Task: estimate the PBEsol result for the (100) surface of NiPt (C2/m) (17.4 Å film).
Answer: net magnetization 0.56 μB/atom

Task: estimate the PBEsol result for the (010) facet of platinum palladium silicide PtPdSi2 (Pmc21) (t_film = 6.0 Å).
Answer: average nearest-neighbor distance ⟨dNN⟩ 2.372 Å, z_max − z_min of the slab's atomic positions 4.697 Å and minimum nearest-neighbour distance 2.341 Å

Q: What does PBE give for the (010) chalcostibite CuSbS2 surface (t_film = 9.6 Å)?
A: The calculated minimum direct band gap is 1.010 eV.
When bulk CuSbS2 (orthorhombic chalcostibite, Pnma) is measured, the smallest direct gap is 1.41 eV (powder, UV-VIS-NIR diffuse reflectance).

Q: What does PBE give for a neutral sulfur-site vacancy (VS) (4-fold site) in indium scandium sulfide InScS3 (P63/mmc) (calculated in a cell of 30 atoms) (remark: doubtful: the moment doesn't fit the electron count, so bands are partly filled on this k-mesh)?
A: The total spin magnetic moment of the cell is 0.670 μ_B and the largest atomic spin magnetic moment is 0.044 μ_B.

Q: What does HSE06@PBE give for the (110) zincblende GaAs surface (F-43m) (t_film = 10.2 Å)?
A: The calculated minimum direct band gap is 1.520 eV.
Measurements on bulk GaAs (sphalerite, F-43m) find a band gap of 1.43 eV (at Γ).

Task: estimate the PBE result for the (11-20) surface of In3TeSeS (P3m1) (8.3 Å film) (remark: doubtful: it includes the strain energy of another functional's geometry).
Answer: E_surf 0.17 J m-2

Task: estimate the HSE06 result for bismuth incorporated on the tellurium sublattice (BiTe) in HgZnSeTe (R3m) (1/7 substitution).
Answer: largest atomic spin magnetic moment 0.440 μ_B

Task: estimate the PBE result for TiSnP2N6 (Imm2).
Answer: calculated band gap Eg 0.81 eV

Task: estimate the MACE-MPA-0 (machine-learned potential) result for HfTi2Nb3C3N3 (Cm).
Answer: average volume per atom 10.9 Å3/atom

Task: estimate the PBE result for the manganese iridium silicide MnIrSi (Pnma).
Answer: electronic density of states near the Fermi level (within about 0.4 eV) 0.493 states/eV per atom, spin polarization near the Fermi level -14.95 % and largest atomic spin magnetic moment 3.372 μ_B
When it is measured, the ordered moment is 3.8 μB (for Mn, non-collinear cycloidal magnetic structure, neutron scattering).

Task: estimate the r²SCAN+D3(BJ) result for a neutral strontium-site vacancy (VSr) in strontium zirconium titanium oxide Sr2ZrTiO6 (I4/m) (calculated in a cell of 40 atoms) (remark: doubtful).
Answer: total spin magnetic moment of the cell 1.991 μ_B

Task: estimate the PBE+D3(BJ) result for Ga2AlNP2 (P3m1) (remark: doubtful: it includes the strain energy of another functional's geometry).
Answer: formation enthalpy -0.28 eV/atom

Task: estimate the LDA result for the (001) Na4OBr2 surface (I4/mmm) (t_film = 14.5 Å).
Answer: calculated band gap Eg 2.15 eV

Task: estimate the PBEsol result for In2AlPAs2 (Cm).
Answer: lattice constant a 7.180 Å, unit-cell edge length b 12.48 Å and cell length c 4.143 Å

Task: estimate the PBE result for the (110) intermetallic W3Mo2 surface (C2/m) (t_film = 12.6 Å).
Answer: WF 4.19 eV

Task: estimate the PBEsol result for titanium incorporated on the niobium sublattice (TiNb) (site 4 of 4) in Nb6AsP5 (C2) (1/30 substitution) (remark: doubtful: it includes the strain energy of another functional's geometry).
Answer: substitution energy -0.25 eV

Task: estimate the MACE-MPA-0 (machine-learned potential) result for the (11-20) facet of manganese palladium telluride MnPdTe2 (P-3m1) (t_film = 4.1 Å).
Answer: E_surf 0.16 J m-2

Q: What does PBE give for a sheet of VCr3O4Br4?
A: The largest atomic spin magnetic moment is 2.470 μ_B.

Task: estimate the r²SCAN+rVV10 result for a sheet of Hf3ZrSe8 (P-3m1) (2 layers).
Answer: IP 5.81 eV

Task: estimate the HSEsol result for the (11-20) LuCuNI surface (P3m1) (t_film = 3.7 Å).
Answer: calculated minimum direct band gap 2.792 eV

Q: What does LDA (VWN) give for nitrogen incorporated on the carbon sublattice (NC) (site 2 of 5) in Sn6C5Ge (P3m1) (with 20% nitrogen) (remark: doubtful: the average over energy may be far from the value at the Fermi level itself, and can even change the other way)?
A: The electronic density of states near the Fermi level (within about 0.4 eV) is 0.288 states/eV per atom.

Q: What does MEAM (force field) give for intermetallic MnFe (Pm-3m)?
A: The average volume per atom is 12.0 Å3/atom.

Q: What does PBEsol give for CSi2 (P-3m1)?
A: The lattice constant a is 3.197 Å, the cell length c is 8.644 Å, the ρ is 2.959 g/cm³, the average nearest-neighbor distance ⟨dNN⟩ is 1.909 Å and the minimum nearest-neighbour distance is 1.893 Å.

Q: What does r2SCAN give for the zirconium nitride ZrN (P63/mmc)?
A: The electronic density of states near the Fermi level (within about 0.4 eV) is 0.266 states/eV per atom.